Simulation summary

r2SCAN gives Ti2HfSiC4 in P3m1 an E_form of -0.34 eV per atom.
OFR2 gives Ba4GeP in P4/mmm (+1.8% shear strain between [110] and [001]) an electronic DOS in a window of about ±0.2 eV centered on the Fermi energy of 0.671 states/eV per atom, an energy difference ΔE with respect to the unstrained lattice of -0.281 meV/atom and a shearing stress (τ) of 0.118 GPa.
MACE-MPA-0 (machine-learned potential) gives Sn2Ru2LaCa in P4mm an isotropic shear modulus μ (Hill approximation) of 29.06 GPa, an aggregate Young's modulus Y (VRH) of 74.90 GPa, a C11 of 106.2 GPa, a C12 of 48.62 GPa, a C13 of 36.39 GPa and a C33 of 83.19 GPa.
revTPSS gives Ni5Pt in P-6m2 (on the lattice of CoNi5) an electronic DOS in a window of about ±0.2 eV centered on the Fermi energy of 1.797 states/eV per atom, a spin polarization near E_F of -81.02 % and a largest local spin magnetic moment μ_spin of 0.690 Bohr magnetons.
r2SCAN gives B2NP in P3m1 (remark: without LO-TO splitting) an ω_max(Γ) of 970 cm^-1.
r2SCAN+D3(BJ) gives GeSbS3 in R-3 an average electron effective mass of 0.22 mₑ.
HSE06+D3 gives XeF2 in I4/mmm (at 4 GPa) a ΔV/V_0 of -20.54 %.
HSE06+D3(BJ) gives BiSbSe2Te in P2_1/m a bulk modulus of 41 GPa. When BiSbSe2Te (alloy, R-3m) is measured, the bulk modulus is 46.5 GPa (high-pressure X-ray diffraction).
HSE06 gives ZnAg3La4 in P4/mmm (at 2 GPa) a cell volume per atom of 27.0 A^3/atom.
r2SCAN gives ordered Sc0.75Ga0.25N in Cmmm a lowest zone-center optical phonon frequency (negative if imaginary) of 91.11 cm^-1.
MS-PBEl predicts that CoRuNb2 in P4/mmm has a cell volume per atom of 14.8 A^3/atom.
TASK predicts that PbSi6C7 in R3m has a directionally averaged hole effective mass (harmonic mean) of 0.620 mₑ.
HSE06+D3(BJ) predicts that Zr2Hf2Se4STe3 in Pm (remark: doubtful: the cell and its end members may not have kept one structure) has an enthalpy of mixing ΔH_mix from the Pm end members Hf2Zr2S5Te3 and Hf2Zr2Se5Te3 of 1.100 meV/atom.
PBE0-1/3 gives ZrSn2C3 in Imm2 a calculated electronic band gap of 3.01 eV.
HISS predicts that NiGe in P4/nmm has an electronic DOS in a window of about ±0.2 eV centered on the Fermi energy of 0.215 states/eV per atom and an average band velocity magnitude at E_F of 8.710 10⁵ m/s.
PBEsol gives CsAgF2 in R-3m a C33 of 40.28 GPa, a C44 of 1.64 GPa, a polycrystalline Poisson's ratio ν (Hill average) of 0.421, a v_L (polycrystal) of 2.161 km/s, a polycrystalline shear wave velocity of 0.798 km/s and a Debye temperature derived from elastic moduli of 87.44 K.
HSE06 predicts that MoSi2-type Au2Al in I4/mmm (+1% biaxial strain in the (110) plane) has an electronic DOS in a window of about ±0.2 eV centered on the Fermi energy of 0.204 states/eV per atom, an average band velocity magnitude at E_F of 13.19 10⁵ m/s, an energy difference ΔE with respect to the unstrained lattice of 1.148 meV/atom and a mean in-plane normal stress in the tension-positive convention of 1.087 GPa.
PET-OMat-S (machine-learned potential) predicts that CuMo4 in I4/m has a C44 of 77.64 GPa, a polycrystalline Poisson's ratio ν (Hill average) of 0.371, a v_L (polycrystal) of 5.462 km/s, a polycrystalline shear wave velocity of 2.477 km/s and a Debye temperature derived from elastic moduli of 335.8 K.
TASK predicts that Li2YScI8 in C2/m (remark: doubtful) has an average electron effective mass of 1.51 mₑ.
r2SCAN gives FeMnB2 in Amm2 (+3% biaxial strain in the (001) plane) a calculated electronic band gap of 0.00 eV.
PBEsol predicts that TiSiO4 in I-4 has a calculated direct band gap of 4.326 eV.
PET-OMat-S (machine-learned potential) gives Ag2GeTe3 in Cmc2_1 an isotropic shear modulus μ (Hill approximation) of 11.68 GPa, an aggregate Young's modulus Y (VRH) of 31.86 GPa, a polycrystalline Poisson's ratio ν (Hill average) of 0.364, a v_L (polycrystal) of 3.080 km/s, a polycrystalline shear wave velocity of 1.425 km/s and a Debye temperature derived from elastic moduli of 150.1 K.
GAM gives InLu2 in P6_3/mmc (on the lattice of Y2In) an electronic DOS in a window of about ±0.2 eV centered on the Fermi energy of 1.009 states/eV per atom.
vdW-DF2 gives Al2Mg2Te4Se in P-3m1 (-1% uniaxial strain along [1-100]) an energy difference ΔE with respect to the unstrained lattice of 0.529 meV/atom and a stress along the uniaxial loading direction (positive for tension) of -0.520 GPa.
TASK predicts that CdSrC2N4 in Cmcm has a calculated electronic band gap of 4.12 eV.
vdW-DF-C09 gives MoTlOCl4 in C2 an E_form of -1.56 eV per atom.
PBEsol gives L12 AlTi3 (remark: doubtful) an average band velocity magnitude at E_F of 1.761 10⁵ m/s.
HSE06 gives Ag2Ca3Ge in P4/mmm an electronic DOS in a window of about ±0.2 eV centered on the Fermi energy of 0.412 states/eV per atom.
WC predicts that PtPd2MnO6 in Cmmm (+0.75% biaxial strain in the (001) plane) has an electronic DOS in a window of about ±0.2 eV centered on the Fermi energy of 0.400 states/eV per atom, a spin polarization near E_F of -29.03 % and a largest local spin magnetic moment μ_spin of 4.066 Bohr magnetons.
HSE06 predicts that ZnLaSi in P6_3/mmc has a C33 of 123.3 GPa, a C44 of 63.85 GPa, a polycrystalline Poisson's ratio ν (Hill average) of 0.186, a v_L (polycrystal) of 5.362 km/s, a polycrystalline shear wave velocity of 3.329 km/s and a Debye temperature derived from elastic moduli of 386.6 K.
PET-OMat-S (machine-learned potential) predicts that In6BP4As3 in R3m has a cell volume per atom of 25.6 A^3/atom.
HSE03 predicts that Ti5Mg in P-6m2 has a calculated electronic band gap of 0.00 eV.